With rev-vdW-DF2, we obtain for PbTi2 (No. 63) a density of states within about 0.4 eV of the Fermi level of 1.176 states/eV per atom.
With r²SCAN, we obtain for Ga2CoMgSr (No. 123) (remark: doubtful) a net moment of 0.2 μB per atom.
With MACE-MPA-0 (machine-learned potential), we obtain for TaCoPtAl (Pmma) a volume of 14 Å³ per atom.
Calculations on IrCoLiSi (No. 166) (2 + 2 superlattice) with r²SCAN yield an energy of formation of -0.5 eV per atom.
With MGGAC, we obtain for a nanosheet of SnAt2 (two layers, parallel, At over At) an electron affinity of 3.6 eV.
Calculations on AlInB4 (Pmmm) (1 + 1 superlattice) with PBEsol+SOC yield a volume of 10 Å³ per atom.
Calculations on Cu6PdLi (No. 123) (1 + 1 superlattice) with v2-sregTM yield a density of states within about 0.4 eV of the Fermi level of 0.277 states/eV per atom.
With PBEsol+DMFT, we obtain for TaTi (No. 59) a largest lasting moment of a d shell in the paramagnet of 0.199 μB, a largest instantaneous moment of a d shell of 1.657 μB and a mass enhancement of the quasiparticles of 1.137.
Calculations on Cr8NbTaHf2 (No. 115) (2 + 2 superlattice) with HSE yield an energy of formation of 0.6 eV per atom.
Calculations on TiWTa2 (No. 123) with EAM (force field) yield a volume of 17 Å³ per atom.
Calculations on Zn3NiGd2 (No. 25) with GGA-PBEsol yield a density of states within about 0.4 eV of the Fermi level of 0.818 states/eV per atom, a spin polarisation near the Fermi level of -5.45 % and a largest spin moment on one atom of 6.843 μB.
With HLE17, we obtain for a nanosheet of germanium monophosphide (two layers, parallel, P over Ge) an electron affinity of 5.6 eV.
With GGA-PBEsol, we obtain for ZnMg3Se2Te2 (No. 25) a mean electron mass of 0.17 electron masses.
With GGA-PBEsol, we obtain for Cu2Pt3 (No. 166) an elastic Debye temperature of 301.1 K.
With r²SCAN, we obtain for Co2Ir2SiGe (No. 129) (2 + 2 superlattice) a spin polarisation near the Fermi level of -61.50 % and a largest spin moment on one atom of 1.535 μB.
Calculations on CoIrNiPtCu6 (P1) (2 + 2 superlattice) with GGA-PBEsol yield a mean distance from Ir to its 12 nearest neighbours of 2.575 Å.
With HSE, we obtain for Ni6MnBi (Fm-3m) (1 + 1 superlattice) a net moment of 0.8 μB per atom.
Calculations on tin(II) oxide (No. 31) with GLLB-SC (remark: doubtful) yield a hole mass (harmonic mean over directions) of 0.819 m_e.
With GGA-PBEsol, we obtain for delafossite silver aluminium oxide (No. 166) a volume of 11 Å³ per atom. As measured, AgAlO2 (P63/mmc) has a volume of 11.09 Å³/atom (diffraction).
Calculations on Cd2C3 (No. 12) with PET-OMat-S (machine-learned potential) (remark: doubtful) yield an elastic Debye temperature of 280.9 K.
Calculations on PtPdNi2Si2 (No. 99) (1 + 1 superlattice) with DFT-LDA yield a volume of 12 Å³ per atom.
Calculations on AlMo2Nb (No. 123) with r²SCAN yield a calculated band gap of 0.0 eV.
With GGA-PBEsol, we obtain for HfBi2 (P4/nmm) a volume of 26 Å³ per atom.
Calculations on RhSiS (No. 14) with GGA-PBEsol yield a volume of 15 Å³ per atom.
With rev-vdW-DF2, we obtain for tungsten(IV) sulfide (No. 166) an energy of formation of -0.7 eV per atom. Measurements on WS2 (hexagonal, P63/mmc) find a formation enthalpy of -259.4 kJ/mol (298 K).
With GGA-PBEsol, we obtain for TaWAs2 (P21/c) (2 + 2 superlattice) a density of states within about 0.4 eV of the Fermi level of 0.458 states/eV per atom.
Calculations on Co2VSi3 (No. 160) with vdW-DF-cx yield a calculated band gap of 0.0 eV.
Calculations on AgPO2 (No. 6) with DFT-LDA yield a calculated band gap of 1.1 eV.
Calculations on PtPdZrSiGe (No. 21) (1 + 1 superlattice) with TPSS yield a reflectance at 589 nm of 51.04 %, a refractive index at 589 nm of 2.897, an extinction coefficient at 589 nm of 2.913, a refractive index at 193 nm of 1.896 and an extinction coefficient at 193 nm of 2.060.
With GGA-PBEsol, we obtain for Ni2Co2Ir (No. 83) (1 + 1 superlattice) (remark: doubtful) a net moment of 0.9 μB per atom.
Calculations on Pt4RhCo (No. 67) (2 + 2 superlattice) with PET-OMat-S (machine-learned potential) yield a shear modulus (Hill average) of 85.56 GPa, a Young's modulus (Hill average) of 226.4 GPa, a Poisson's ratio (Hill average) of 0.323, a longitudinal speed of sound in a polycrystal of 4.291 km/s, a transverse speed of sound in a polycrystal of 2.194 km/s and an elastic Debye temperature of 298.9 K.
With GGA-PBEsol, we obtain for Ni2MnFe (Pmma) (2 + 2 superlattice) (remark: not the ground state) a density of 8.937 g/cm³, a mean distance to the nearest neighbour of 2.428 Å, a lattice constant a of 3.457 Å, a lattice constant b of 3.556 Å, a lattice constant c of 6.897 Å and a mean distance from Fe to its 12 nearest neighbours of 2.474 Å.